{"compound": "ScInSi2O7", "space_group": "C2", "system": "+2% uniaxial strain along [010]", "method": "GGA-PBE", "average volume per atom [Å³ per atom]": 12.2}
{"compound": "ordered In0.6Al0.4As0.4Sb0.6", "space_group": "Imm2", "method": "GGA-PBE", "average volume per atom [Å³ per atom]": 31.1}
{"compound": "Fe2CoPd", "space_group": "R3m", "method": "GGA-PBE", "average volume per atom [Å³ per atom]": 12.8}
{"compound": "TaW4CN4", "space_group": "P-6m2", "system": "+3% biaxial strain in the (0001) plane", "method": "GGA-PBE", "average volume per atom [Å³ per atom]": 11.0}
{"compound": "TaNbRu5Co", "space_group": "Immm", "system": "-3% uniaxial strain along [100]", "method": "GGA-PBE", "average volume per atom [Å³ per atom]": 14.2}
{"compound": "ordered NiGe0.5Si0.5", "space_group": "Pmn21", "system": "-1% biaxial strain in the (001) plane", "method": "PET-OMat-S (machine-learned potential)", "average volume per atom [Å³ per atom]": 12.8}
{"compound": "NaLaTi2O6 (sodium lanthanum titanate)", "space_group": "P4/mmm", "system": "+1.6% uniaxial strain along [110]", "method": "GGA-PBEsol", "average volume per atom [Å³ per atom]": 11.6}
{"compound": "ordered GaSe0.5S0.5", "space_group": "P3m1", "method": "PET-OMat-S+D3(BJ) (machine-learned potential)", "average volume per atom [Å³ per atom]": 22.9}
{"compound": "zincblende zinc selenide", "space_group": "F-43m", "system": "+1% biaxial strain in the (111) plane", "method": "Stillinger-Weber (force field)", "average volume per atom [Å³ per atom]": 23.0, "observed": "unstrained ZnSe (F-43m): volume 22.76 Å³/atom (diffraction)"}
{"compound": "ZnGa2S2Se2", "space_group": "Cmm2", "method": "SevenNet-0+D3(BJ) (machine-learned potential)", "average volume per atom [Å³ per atom]": 22.1}
{"compound": "WGeSi", "space_group": "Amm2", "method": "SevenNet-0 (machine-learned potential)", "average volume per atom [Å³ per atom]": 14.6}
{"compound": "Zr2WTiSi4", "space_group": "Pm", "method": "SevenNet-0 (machine-learned potential)", "average volume per atom [Å³ per atom]": 16.1}